r2SCAN+rVV10 gives BiGaO<sub>3</sub> [R3c, no. 161] a mean atomic volume of 11.9 Å³/atom. DFT-r2SCAN gives NaRhGe [I-42m, no. 121] a mean atomic volume of 18.7 Å³/atom. DFT-PBE gives Ti<sub>4</sub>N<sub>5</sub> [C2/m, no. 12] a magnetization M of 0.00 μ_B/atom. DFT-HSE06 gives CsTaSe<sub>5</sub> [C2, no. 5] a theoretical band gap E<sub>g</sub> of 0.80 eV. DFT-r2SCAN predicts that RbDySe4 [P4/nbm] has a mean atomic volume of 28.2 Å³/atom. DFT-r2SCAN predicts that Be<sub>2</sub>AlB [I4mm, no. 107] has an E<sub>f</sub> of 0.37 eV atom⁻¹. GW (G0W0 from r2SCAN) gives BeHCl [P2<sub>1</sub>/c, no. 14] (start: r²SCAN) a theoretical band gap E<sub>g</sub> of 8.74 eV. r2SCAN+U predicts that Ca<sub>3</sub>Mn<sub>2</sub>Ge<sub>3</sub>O<sub>12</sub> garnet [I4<sub>1</sub>/a, no. 88] has a largest atomic magnetic moment of 3.38 Bohr magnetons, a μ_0M_s of 0.00 T and an E(lowest non-FM order) − E(FM) of -2 meV per magnetic atom. r2SCAN+rVV10 predicts that BeCN<sub>2</sub> [Cm, no. 8] has a mean atomic volume of 9.1 Å³/atom. DFT-r2SCAN gives LiHf<sub>2</sub>N<sub>3</sub> [Cmcm, no. 63] a magnetization M of 0.00 μ_B/atom. r2SCAN+rVV10 predicts that Mg<sub>4</sub>NiS<sub>5</sub> [R-3m, no. 166] has a mass density of 3.13 g cm⁻³, an energy above the lowest-energy combination of other phases of 36 meV per atom and a cohesion energy of 4.18 eV atom⁻¹. DFT-r2SCAN predicts that MgCuAs [P6<sub>3</sub>mc, no. 186] has an E<sub>f</sub> of -0.40 eV atom⁻¹. r2SCAN+D4 predicts that Ge<sub>2</sub>H<sub>6</sub>BrCl [Cm, no. 8] has a magnetization M of 0.00 μ_B/atom. r2SCAN+U+rVV10 predicts that Cs<sub>3</sub>Co<sub>2</sub>(ClO<sub>4</sub>)Cl<sub>6</sub> [Cmm2, no. 35] has a theoretical band gap E<sub>g</sub> of 3.26 eV. DFT-r2SCAN gives LiScAl<sub>2</sub>O<sub>5</sub> [Cmcm, no. 63] a mean atomic volume of 8.7 Å³/atom. DFT-r2SCAN gives MnCrS<sub>2</sub> [C2/m, no. 12] a magnetization M of 0.00 μ_B/atom. an optimally tuned hybrid (PBE-based, with a spin-orbit correction) gives SrB<sub>2</sub>O<sub>3</sub>F<sub>2</sub> [P31m, no. 157] a theoretical E<sub>g</sub>^dir − E<sub>g</sub> (optimally tuned hybrid) of 0.15 eV. DFT-HSE06 gives NaMgAlP<sub>2</sub> [P3m1, no. 156] a theoretical direct gap E<sub>g</sub>^dir of 2.24 eV, a mass density of 2.18 g cm⁻³ and an energy above the lowest-energy combination of other phases of 30 meV per atom. DFT-r2SCAN predicts that LaZnNTe [Pna2<sub>1</sub>, no. 33] has a mass density of 5.95 g cm⁻³, an energy above the lowest-energy combination of other phases of 27 meV per atom and a cohesion energy of 4.24 eV atom⁻¹. r2SCAN+U predicts that NiFeO(PO<sub>4</sub>) [C2/c, no. 15] has an E(lowest non-FM order) − E(FM) of -64 meV per magnetic atom. DFT-PBE gives Li2Sc4InAl [P4/mmm] an E<sub>f</sub> of -0.25 eV atom⁻¹. In the lab, LuPO4 (I41/amd) shows a band gap of 8.27 eV (approximate) and a density of 6.53 g/cm³. DFT-HSE06 predicts that xenotime-type LuPO<sub>4</sub> has a theoretical direct gap E<sub>g</sub>^dir of 7.99 eV, a mass density of 6.46 g cm⁻³ and an energy above the lowest-energy combination of other phases of -171 meV per atom. Measurements on FeSi2 (Cmce) find a band gap of 0.87 eV (β, orthorhombic, 298 K, direct). DFT-HSE06 gives beta-FeSi<sub>2</sub> a theoretical band gap E<sub>g</sub> of 1.60 eV. When SrGeOSe2 (P212121) is measured, the band gap is 3.16 eV (UV-vis diffuse reflectance). DFT-HSE06 gives SrGeOSe2 [P212121] a theoretical band gap E<sub>g</sub> of 3.44 eV. DFT-PBE predicts that AgF<sub>3</sub> [Cmmm, no. 65] has a mean atomic volume of 16.2 Å³/atom. HSE06, on r2SCAN's cells gives Li<sub>2</sub>ZrN<sub>2</sub> [P-3m1, no. 164] a pressure coefficient of the HSE06 band gap of 3.3 meV per GPa. DFT-r2SCAN predicts that LiIn<sub>2</sub>F<sub>7</sub> [Cmme, no. 67] has an E<sub>f</sub> of -2.86 eV atom⁻¹. DFT-PBE gives Ce<sub>2</sub>CrN<sub>3</sub> [Immm, no. 71] a magnetization M of 0.00 μ_B/atom. optB86b-vdW gives NdTe2Se [Cmcm] a mass density of 6.85 g cm⁻³, an energy above the lowest-energy combination of other phases of -18 meV per atom and an electronic density of states at the Fermi level N(E<sub>F</sub>) of 0.18 per eV per atom. DFT-r2SCAN gives NaBTeO5 [C2] an E<sub>f</sub> of -1.70 eV atom⁻¹. r2SCAN+U gives CsKMo2F6 [F-43m] (remark: the magnetic order is undecided) a largest atomic magnetic moment of 3.42 Bohr magnetons and a μ_0M_s of 0.12 T. Experimentally, ZrVF6 (Fm-3m) has a volume of 16.74 Å³/atom (diffraction). DFT-r2SCAN gives ZrVF<sub>6</sub> [Fm-3m, no. 225] a mean atomic volume of 16.9 Å³/atom.